DFT results

We ran r²SCAN on Nb4Ru5Ir in P-1, No. 2 and found that its calculated band-gap energy (incl. SOC) is 0.00 eV. When TiAuZn in P-62m, No. 189 is calculated with r²SCAN, the calculated band-gap energy (incl. SOC) is 0.00 eV. When LaNiIrGe2 in I-4m2, No. 119 is calculated with r²SCAN, the calculated band-gap energy (incl. SOC) is 0.00 eV. When Ti2PtCu in P4/mmm is calculated with r²SCAN, the calculated band-gap energy (incl. SOC) is 0.00 eV. When ordered Sc3Hf1.5Zr0.5 in P2_1/m, No. 11 is calculated with r²SCAN, the calculated band-gap energy (incl. SOC) is 0.00 eV. We ran HSE06 on Ta3Sb2S6 in P6_3/mcm, No. 193 and found that its calculated band-gap energy (incl. SOC) is 0.00 eV. When Ca3PdIn3Sn2 in P-62m, No. 189 is calculated with r²SCAN, the calculated band-gap energy (incl. SOC) is 0.00 eV. We ran HSE06 on Ca4CuAuN2 in Amm2, No. 38 and found that its calculated band-gap energy (incl. SOC) is 0.00 eV. We ran r²SCAN+rVV10 on La3TiSb5 in P63/mcm and found that its calculated band-gap energy (incl. SOC) is 0.00 eV. We ran HSE06 on SrAuSb in P6_3/mmc, No. 194 and found that its calculated band-gap energy (incl. SOC) is 0.00 eV. When FePtCu in Imm2, No. 44 is calculated with r²SCAN, the calculated band-gap energy (incl. SOC) is 0.00 eV. When Co2Rh3Pt2 in Cmmm, No. 65 is calculated with r²SCAN, the calculated band-gap energy (incl. SOC) is 0.00 eV. We ran r²SCAN on Rh6Cu5Sb in Cmmm and found that its calculated band-gap energy (incl. SOC) is 0.00 eV. We ran r²SCAN+rVV10 on Ca2ZnSb2 in Ibam and found that its calculated band-gap energy (incl. SOC) is 0.00 eV. When Fe2Ni3Pt3 in Pmmm, No. 47 is calculated with r²SCAN, the calculated band-gap energy (incl. SOC) is 0.00 eV. We ran r²SCAN on RbHg3F9 in P6/mmm, No. 191 and found that its calculated band-gap energy (incl. SOC) is 0.00 eV. When SrAu4Al in Cmcm, No. 63 is calculated with r²SCAN, the calculated band-gap energy (incl. SOC) is 0.00 eV. We ran r²SCAN on Ba4Pt in Pm-3m, No. 221 and found that its calculated band-gap energy (incl. SOC) is 0.00 eV. We ran HSE06 on ordered SrZr0.2Ti0.8O3 in R-3m, No. 166 and found that its calculated band-gap energy (incl. SOC) is 3.51 eV. In experiments on SrZr0.2Ti0.8O3 (alloy, Pm-3m), the band gap is 3.19 eV (nanostructure, UV-visible absorption onset). We ran r²SCAN on Fe2CoSn in F-43m and found that its calculated band-gap energy (incl. SOC) is 0.00 eV. When Mn2FeTa6O18 in C2/m, No. 12 is calculated with HSE06, the calculated band-gap energy (incl. SOC) is 2.67 eV. We ran HSE06 on ordered SnAs0.5P0.5 in Amm2, No. 38 and found that its calculated band-gap energy (incl. SOC) is 0.00 eV. When Sr3Pt7Al2 in R-3m, No. 166 is calculated with r²SCAN, the calculated band-gap energy (incl. SOC) is 0.00 eV. When MnPd6Au2 in C2/m is calculated with r²SCAN, the calculated band-gap energy (incl. SOC) is 0.00 eV. We ran r²SCAN on TiVWMo3 in P21/m and found that its calculated band-gap energy (incl. SOC) is 0.00 eV. We ran HSE06 on ordered Y2Sn0.5Ge0.5Te in I-4m2, No. 119 and found that its calculated band-gap energy (incl. SOC) is 0.00 eV. We ran r²SCAN on La2RuIrGe4 in Amm2, No. 38 and found that its calculated band-gap energy (incl. SOC) is 0.00 eV. We ran HSE06 on CoInAs in Pmn2_1, No. 31 and found that its calculated band-gap energy (incl. SOC) is 0.00 eV. We ran HSE06 on BaIr2BP in I4mm and found that its calculated band-gap energy (incl. SOC) is 0.00 eV. When ZrPd2Au in I4/mmm, No. 139 is calculated with r²SCAN, the calculated band-gap energy (incl. SOC) is 0.00 eV. We ran r²SCAN on Ca3Pt7Au2 in R-3m and found that its calculated band-gap energy (incl. SOC) is 0.00 eV. When IrAgB in Fdd2, No. 43 is calculated with r²SCAN, the calculated band-gap energy (incl. SOC) is 0.00 eV.